When the (110) surface of GaSb (F-43m) is measured, the ionisation energy is 4.76 eV (single crystal, (110) face, photoelectric threshold). PBE+D3(BJ) predicts that the (110) surface of zinc-blende GaSb (F-43m) (11.0 Å film) has a valence band maximum below the vacuum level of 4.50 eV. When GaSe (phase not stated) is measured, the ionisation energy is 5.4 eV. r2SCAN+D3(BJ)-ATM gives a sheet of 4H-gallium selenide (1 ML) a valence band maximum below the vacuum level of 6.05 eV. GGA-PBEsol gives the (11-20) facet of rhombohedral yttrium orthoaluminate (YAlO3) (R-3c) (8.0 Å thick) a valence band maximum below the vacuum level of 6.35 eV. GGA-PBEsol predicts that the (11-20) trigonal ordered AlP0.5Sb0.5 surface (P3m1) (10.2 Å thick) has a valence band maximum below the vacuum level of 4.98 eV. GGA-PBE predicts that the (010) monoclinic CuGaSeTe surface (Cc) (8.3 Å thick) has a valence band maximum below the vacuum level of 5.00 eV. GGA-PBE predicts that the (111) vacancy-ordered double perovskite rubidium hexachlorotitanate surface (Fm-3m) (17.7 Å thick) has a valence band maximum below the vacuum level of 6.71 eV. Measurements on BaSe (cubic, Fm-3m) find an ionisation energy of 4.7 eV (298 K, photoelectric threshold). GGA-PBE gives the (110) surface of rock-salt BaSe (Fm-3m) (18.9 Å film) a valence band maximum below the vacuum level of 3.89 eV. r2SCAN+rVV10 gives a sheet of Hf2PSeSCl (remark: doubtful) a valence band maximum below the vacuum level of 5.52 eV. PBE+D3(BJ) predicts that the (100) orthorhombic ordered Ga0.8Al0.2As surface (Imm2) (8.1 Å thick) has a valence band maximum below the vacuum level of 4.89 eV. GGA-PBE predicts that the (11-20) surface of InGaAsSb (R3m) (8.8 Å film) has a valence band maximum below the vacuum level of 4.73 eV. GGA-PBEsol gives the (001) orthorhombic Sr2PdO3 surface (Immm) (19.1 Å thick) a valence band maximum below the vacuum level of 2.81 eV. GGA-PBE predicts that the (110) orthorhombic Ga3P2As surface (Cmc21) (11.4 Å thick) has a valence band maximum below the vacuum level of 5.26 eV. revPBE+D3(BJ) predicts that the (010) monoclinic ordered CdS0.25Se0.75 surface (Cm) (6.4 Å thick) has a valence band maximum below the vacuum level of 5.78 eV. GGA-PBE gives the (001) surface of ZnAs (Pbca) (3.8 Å film) a valence band maximum below the vacuum level of 4.66 eV. GGA-PBE gives the (110) surface of zinc-blende SiGe (F-43m) (5.9 Å film, hydrogen-capped) a valence band maximum below the vacuum level of 4.75 eV. PBE+D3(BJ) predicts that a sheet of monoclinic aluminum chloride (AlCl3) (C2/m) (2-layer stack) has a valence band maximum below the vacuum level of 7.82 eV. RPBE gives the (10-10) surface of wurtzite BP (P63mc) (16.6 Å film) a valence band maximum below the vacuum level of 4.85 eV. GGA-PBE gives a (10-10) film of GaAs (about 10 Å thick) a valence band maximum below the vacuum level of 4.85 eV. PW91 predicts that the (11-20) rhombohedral ordered Sn0.5Ge0.25Si0.25 surface (R3m) (H-terminated 6.4 Å slab) has a valence band maximum below the vacuum level of 4.79 eV. HSE06@PBE gives a (110) film of SrS (about 8 Å thick, with Ca for the outermost Sr) a valence band maximum below the vacuum level of 5.35 eV. GGA-PBEsol predicts that the (010) monoclinic NbVO5 surface (Cm) (5.6 Å thick) has a valence band maximum below the vacuum level of 6.58 eV. Experimentally, GeS (orthorhombic layered, Pnma) has an ionisation energy of 5.74 eV (XPS). HSE06@PBE predicts that a sheet of α-germanium monosulfide (4-layer stack) has a valence band maximum below the vacuum level of 5.22 eV. PBE0@PBE predicts that a sheet of BaSr3F4I4 (remark: doubtful) has a valence band maximum below the vacuum level of 7.87 eV. GGA-PBE gives the (11-20) trigonal InAl2Sb3 surface (P3m1) (4.5 Å thick) a valence band maximum below the vacuum level of 5.03 eV. GGA-PBEsol predicts that a (110) film of BeSnP2 (about 10 Å thick (on the ordered crystal's own axes)) has a valence band maximum below the vacuum level of 5.25 eV. GGA-PBEsol predicts that the (001) facet of orthorhombic bismuth selenide (Bi2Se3) (Pnma) (11.4 Å thick) has a valence band maximum below the vacuum level of 5.43 eV. In experiments on AlAs (F-43m), the ionisation energy is 6 eV. HSE predicts that the (10-10) surface of wurtzite AlAs (P63mc) (10.4 Å film) has a valence band maximum below the vacuum level of 5.79 eV. GGA-PBE predicts that a sheet of monoclinic AgInI4 (P2/m) (2-layer stack) has a valence band maximum below the vacuum level of 5.53 eV. GGA-PBEsol gives the (111) alpha-tin surface (H-terminated 3.8 Å slab) a valence band maximum below the vacuum level of 4.92 eV. HSE06@PBE predicts that the (010) monoclinic InGaAlN3 surface (Cm) (14.7 Å thick) has a valence band maximum below the vacuum level of 6.06 eV. HSE06@PBE predicts that a sheet of trigonal WSSe (P-3m1) (4-layer stack) has a valence band maximum below the vacuum level of 4.62 eV. HSE predicts that the (001) facet of tetragonal chalcocite (copper(I) sulfide) (7.8 Å thick) has a valence band maximum below the vacuum level of 5.39 eV.